Simulation summary

K2LiBi in Cmcm, no. 63 was studied in DFT (r2SCAN), where its frequency of the lowest Γ-point optical mode (negative values denote imaginary frequencies) equals 45.67 1/cm.

Hg2PbBi5 in Cm, no. 8 (+2.4% isotropic strain within the (010) plane) was studied in WC, where its N(E) within ~0.2 eV of EF equals 0.473 states/eV per atom.

Within r2SCAN+rVV10, IrTeBr in P3m1, no. 156 is found to have a V/N of 25.7 Å3/atom.

Rb3NbO8 in I-42m, no. 121 was studied in DFT (PBEsol), where its c33 equals 42.17 GPa, its c44 equals 10.15 GPa, its isotropic Poisson ratio (VRH) equals 0.304, its polycrystalline longitudinal sound velocity equals 3.558 km s⁻¹, its shear sound speed (polycrystalline) equals 1.888 km s⁻¹ and its elastic Debye temperature θD equals 246.7 K.

Within DFT (r2SCAN), Ti6In2O in P-3m1 (started as C2/m) is found to have a calculated energy gap of 0.00 eV.

Within r2SCAN+D3(BJ), Bi4As2Se3 in P-3m1, no. 164 (ε_[1-100] = -1.5%, uniaxial) is found to have a calculated lowest direct band-gap energy E_dir of 0.526 eV.

Within r2SCAN+D3(BJ), C4H12Cl2CuN20 in P4nc is found to have a B0 of 22 GPa.

Within DFT (r2SCAN), Co2NiAl5 in R-3m, no. 166 (under an applied pressure of 1.5 GPa) is found to have a N(E) within ~0.2 eV of EF of 0.662 states/eV per atom, a spin polarization P close to the Fermi level of -56.19 % and a maximum site-projected spin moment of 1.626 μB.

Ta2Cr3C2N3 in P3m1, no. 156 (-0.75% isotropic strain within the (0001) plane) was studied in PBEsol+DMFT, where its maximum PM-phase persistent d-shell moment equals 0.298 μB, its maximum short-time (τ = 0) d-shell moment equals 1.916 μB and its quasiparticle mass renormalisation equals 1.265.

Cs3Li3As2 in R-3m, no. 166 was studied in DFT (r2SCAN), where its calculated energy gap equals 1.52 eV.

CoCu7 in Fm-3m, no. 225 was studied in MS1 (remark: not the ground state), where its magnetic moment equals 0.23 μB/atom.

Within DFT (PBEsol), Rb2MgZn2S4 in C2/m is found to have a frequency of the lowest Γ-point optical mode (negative values denote imaginary frequencies) of 58.20 1/cm.

Within vdW-DF-C09, Hf4MgC2As in P-6m2 is found to have a calculated energy gap of 0.00 eV.

Experimentally, C6H16I2N2Pd (C2/c) at ambient pressure has a volume of 10.84 Å³/atom (100 K, diffraction). Within r2SCAN+rVV10, C6H16I2N2Pd in C2/c, no. 15 (under an applied pressure of 2 GPa) is found to have a V/N of 9.6 Å3/atom.

Within TM, W3Ru3AgAl in Pmm2 is found to have a calculated energy gap of 0.00 eV.

Ca2LaBiO6 in R-3, no. 148 was studied in MACE-MPA-0+D3(BJ) (machine-learned potential), where its G_Hill equals 50.32 GPa, its Young's modulus (Voigt–Reuss–Hill average) equals 131.0 GPa, its c11 equals 206.1 GPa, its c12 equals 97.41 GPa, its c13 equals 69.25 GPa and its c33 equals 138.1 GPa.

Within WC, TiPd2 in I4/mmm (+3% uniaxial strain along [100]) is found to have a calculated energy gap of 0.00 eV.

Within DFT (r2SCAN), Pt2Co4Pd in R3m is found to have a N(E) within ~0.2 eV of EF of 0.903 states/eV per atom, a spin polarization P close to the Fermi level of -66.74 % and a maximum site-projected spin moment of 2.104 μB.

CoPt2Ni9 in P4/mmm was studied in SevenNet-0 (machine-learned potential), where its V/N equals 11.7 Å3/atom.

Within DFT (PBEsol), CdMnS2 in Cm, no. 8 (+0.5% isotropic strain within the (100) plane) is found to have a maximum site-projected spin moment of 4.094 μB, a strain energy per atom of 0.293 meV per atom and an average in-plane stress (tensile positive) of 0.473 GPa.

Ti6In2N in P-3m1, no. 164 (under an applied pressure of 1.5 GPa) was studied in DFT (r2SCAN), where its relative volume change equals -1.150 %.

B2 RuAl (-0.8% isotropic strain within the (110) plane) was studied in DFT (PBEsol), where its N(E) within ~0.2 eV of EF equals 0.761 states/eV per atom, its mean magnitude of the group velocity on the Fermi surface equals 5.749 10⁵ m/s, its strain energy per atom equals 2.321 meV per atom and its average in-plane stress (tensile positive) equals -3.595 GPa.

SrMgPd2Cd in I-4m2, no. 119 was studied in TM, where its N(E) within ~0.2 eV of EF equals 0.388 states/eV per atom.

Within DFT (PBEsol), Fe7Cr6 in R-3m, no. 166 (+1% isotropic strain within the (0001) plane) (remark: doubtful) is found to have a cell length a of 4.540 Å, a cell parameter along the c axis of 23.80 Å, a ρ of 8.242 g cm⁻³, a mean distance to the closest neighbouring atom of 2.301 Å, a min. Fe–1NN distance of 2.234 Å and a longest Fe–neighbour distance in the first coordination sphere of 2.702 Å.